First-principles data

## FeIr₂Rh (Pmm2), Vac_Ir⁰ defect (next to 2 Fe, 6 Ir and 4 Rh), 32-atom host supercell
GGA-PBEsol results
remark: not the ground state
density of states within about 0.4 eV of the Fermi level: 1.144 states/eV per atom
spin polarisation near the Fermi level: -4.94 %
net spin moment of the cell: 19.9 μB
largest spin moment on one atom: 2.655 μB

## CsMnBiCl6 (P312), (11-20) surface, 10.2 Å film
GGA-PBEsol results
ionization potential: 5.48 eV

## Mg2ScSn3, (100) film, about 9 Å thick ({110} on the underlying tetragonal axes), with In for the outermost Mg
HSE results
theoretical band gap: 0.00 eV

## (110)-oriented Mn₂RuSn surface (F4̄3m), 6.4-Å-thick slab
HSE results
remark: doubtful: it includes the strain energy of another functional's geometry
surface energy: 1.18 J/m²

## IrMnSn (F4̄3m)
PET-OMat-S (machine-learned potential) results
volume: 19.3 Å³ per atom
experiment: volume = 19.69 Å³/atom (diffraction)

## (010)-oriented Ga₂Ge₂O₇ surface (P2₁/c), 14.6-Å-thick slab
DFT-LDA results
theoretical band gap: 1.95 eV

## AgCuGe₂Sr (F222)
PBEsol+U+SOC results
theoretical band gap: 0.00 eV

## Y2SnN (R-3m), (11-20) surface, 3.5 Å film
GGA-PBEsol results
density of states within about 0.2 eV of the Fermi level: 0.434 states/eV per atom

## Ag₃NbSe₂Te₂ (Cmm2), Nb_Te⁰ defect, 32-atom host supercell
r²SCAN results
mean outward shift of the defect site's first shell of neighbours: -0.595 Å
largest shift of a host atom: 1.770 Å

## PtGe2 (P21/c)
r²SCAN+SOC results
density of states within about 0.4 eV of the Fermi level: 0.398 states/eV per atom

## Al₂In₃P₅ (C2/m)
r²SCAN results
density of states within about 0.2 eV of the Fermi level: 0.403 states/eV per atom
shear modulus (Hill average): 45.93 GPa
Young's modulus (Hill average): 118.1 GPa
Poisson's ratio (Hill average): 0.285
longitudinal speed of sound in a polycrystal: 5.606 km/s
transverse speed of sound in a polycrystal: 3.072 km/s

## F₆ReZn (R3̄), O_F defect, x_O = 16.7%
PBE0 results
theoretical gap between filled and empty levels: 2.700 eV
net spin moment of the cell: 2 μB
largest spin moment on one atom: 0.810 μB

## BrCl₃CsH₂Rb (C2)
r²SCAN results
bulk modulus: 13 GPa

## BaMgCdPAs (Cmc21)
r²SCAN results
mean electron effective mass: 0.41 electron masses

## (010)-oriented GeRb₂Zn surface (Cmcm), 19.6-Å-thick slab
vdW-DF2 results
work function: 1.99 eV

## (101)-oriented BMg₂Pd₂Pt₄ surface (I4/mmm), 18.6-Å-thick slab
r²SCAN results
work function: 4.93 eV

## Bi₂KNa₂Rb₃ (P3m1), Se_Bi defect (site 1 of 2), 1 in every 8 substituted
r²SCAN results
lattice constant a: 5.781 Å
lattice constant c: 11.70 Å
mean distance from the doped site to its 3 nearest neighbours: 3.334 Å
change in volume per atom: -0.719 %

## Al₄Fe₅Ga (P4/mmm)
MACE-MPA-0 (machine-learned potential) results
shear modulus (Hill average): 79.20 GPa
Young's modulus (Hill average): 198.0 GPa
elastic constant C11: 181.0 GPa
elastic constant C12: 110.6 GPa
elastic constant C13: 106.7 GPa
elastic constant C33: 178.6 GPa

## AsIn₃PSb (P4̄m2), Vac_P⁰ defect (site 1 of 2), 24-atom host supercell
r²SCAN results
mean outward shift of the defect site's first shell of neighbours: -0.072 Å
largest shift of a host atom: 1.002 Å

## FrLiPo (P4/nmm), neutral Fr vacancy, 24-atom cell, from the pure elements
GGA-PBEsol results
formation energy: 2.28 eV

## Rh2Cu2Zn3 (R-3m), Ru substituting for Rh, 12.5% Ru
AM05 results
density of states within about 0.4 eV of the Fermi level: 0.558 states/eV per atom

## NbS₆Te₂W₃ (Cm)
HSE06+D3(BJ) results
density of states within about 0.4 eV of the Fermi level: 0.208 states/eV per atom

## (111)-oriented S₂Th surface (Fm3̄m), 11.4-Å-thick slab
GGA-PBEsol results
electron affinity: 3.62 eV

## AlAs₃Ga₄N₂ (R3m), Vac_N⁰ defect (next to 4 Ga), vs. pure elements, 30 atoms/cell
MACE-MPA-0 (machine-learned potential) results
formation energy: 0.87 eV

## C₅Hf₃NbV (Imm2)
HSE results
density of states within about 0.2 eV of the Fermi level: 0.226 states/eV per atom

## GeIKO₆ (P312)
HSE results
formation energy: -1.05 eV per atom

## LiBS2 (I-42d)
HSE results
theoretical band gap: 3.36 eV

## Hf2TiV2S10 (P-3m1), neutral Ti-on-V antisite, 45-atom cell, from the pure elements
r²SCAN+rVV10 results
formation energy: -1.56 eV

## Ir₈W (I4/mmm)
r²SCAN results
density of states within about 0.2 eV of the Fermi level: 0.696 states/eV per atom

## rock-salt ILi, S_I defect, 1 in every 27 substituted
AM05 results
remark: doubtful: it includes the strain energy of another functional's geometry
substitution energy: 1.95 eV

## Au₂Ni (I4/mmm), Ag_Au defect, 1 in every 18 substituted
r²SCAN results
substitution energy: 0.06 eV

## Sr3FeN3 (P63/m), Ba substituting for Sr, 1 in 12
GGA-PBEsol results
substitution energy: 0.31 eV